Sr₂ZnAsBi in No. 36, neutral missing Sr atom (10-fold site), 30-atom cell, from the pure elements
functional: HSE06
remark: doubtful: it includes the strain energy of another functional's geometry
defect formation energy: 4.10 eV

MnFe₃Co₂Ni₄ in No. 25
functional: HSE06
remark: doubtful: it relaxed to a cell whose proportions differ from the given one's by over 8%
energy of formation: -0.13 eV/atom

(101)-oriented NdZnAsO surface in No. 129, 3.6 Å film
functional: PBEsol
net moment: 0.75 μB/atom

Sr₈AuP₅ in No. 82
functional: r²SCAN+D3(BJ)
calculated widest gap near the Fermi level: 1.288 eV
calculated gap between filled and empty levels: 1.288 eV

Ga4SiO8 in C2/m, (001) surface, 22.6 Å film
functional: HSE06
mean distance to the nearest neighbour: 1.817 Å
distance between the film's outermost nuclei: 21.90 Å
shortest distance between two atoms: 1.717 Å

tetragonal Fe2B in I4/mcm
functional: EV93
density of states within about 0.4 eV of the Fermi level: 0.651 states/eV per atom
spin polarisation near the Fermi level: -27.11 %
largest spin moment on one atom: 2.163 μB
lab value: ordered moment = 1.9 μB (tetragonal CuAl2-type, for Fe)

Zn20S4TeSe15 in P1
functional: HSE06
lattice constant a: 10.60 Å
lattice constant b: 10.60 Å
lattice constant c: 10.60 Å

BaLa₃Te₄ in No. 65
functional: PBEsol
density of states within about 0.4 eV of the Fermi level: 0.604 states/eV per atom

PtTeCl2 in P21/m, Bi substituting for Pt, 1 in 8
functional: rVV10
substitution energy: 0.14 eV

CoPdZnO₄ in No. 74, Cd incorporated on the Zn sublattice, 1 in 4
functional: PBEsol
density of states within about 0.4 eV of the Fermi level: 0.343 states/eV per atom
spin polarisation near the Fermi level: -16.70 %
net spin moment of the cell: 0.218 μB
largest spin moment on one atom: 0.311 μB

BaGa₂Se₂Te₂ in No. 66, neutral missing Te atom, 42-atom cell, from the pure elements
functional: PET-MAD-S 1.6 (machine-learned potential)
defect formation energy: 2.57 eV

In3Ga5P8 in Fmm2, Ge substituting for Ga (site 1 of 4), 1 in 10
functional: revTPSS
remark: doubtful: it includes the strain energy of another functional's geometry
substitution energy: 1.49 eV

(100)-oriented KFeAgF₆ surface in No. 5, 8.8 Å film
functional: HSE12
ionization energy: 9.32 eV

PoHgSe₂ in No. 12, nanosheet, 3 layers
functional: revTPSS
hole mass (harmonic mean over directions): 0.625 m_e

Cd4HgZn3Se8 in P3m1
functional: HSE12
calculated widest gap near the Fermi level: 1.398 eV
calculated gap between filled and empty levels: 1.398 eV

ScHfNi, slab cut parallel to the (001) plane, about 8 Å thick (on the ordered crystal's own axes)
functional: HSE06
calculated band gap: 0.00 eV

BaCaAsF, (101) film, about 8 Å thick (on the ordered crystal's own axes), with Cd for the outermost Ca
functional: sX-LDA
calculated smallest direct gap: 1.640 eV

SrMg₅Bi₄ in No. 164, neutral antisite Mg on the Sr sublattice, 40-atom cell, from the pure elements
functional: HSE06
remark: doubtful: it includes the strain energy of another functional's geometry
defect formation energy: 2.30 eV

(110)-oriented Cs₂TlRuF₆ surface in No. 225, 13.0 Å film
functional: PET-OMat-S (machine-learned potential)
surface energy: 0.18 J/m2

rutile-type RuO₂, Zr incorporated on the Ru sublattice, 1 in 8
functional: LDA
remark: doubtful: it includes the strain energy of another functional's geometry
substitution energy: -5.85 eV

LaZrGe in I4/mmm, Bi substituting for Ge, 1 in 10
functional: HSE06
density of states within about 0.4 eV of the Fermi level: 1.050 states/eV per atom

Co3Cu4 in R3m, (11-20) surface, 5.0 Å film
functional: r2SCAN
net moment: 0.84 μB/atom

Zr₂Sn₃S₇Se₃ in No. 1, Ti incorporated on the Zr sublattice (next to 6 S), 1 in 4
functional: r²SCAN+D3(BJ)-ATM
calculated widest gap near the Fermi level: 0.959 eV
calculated gap between filled and empty levels: 0.959 eV

(001)-oriented Sr₃Au₄Cu₂ surface in No. 12, 8.4 Å film
functional: HSE12s
work function: 3.05 eV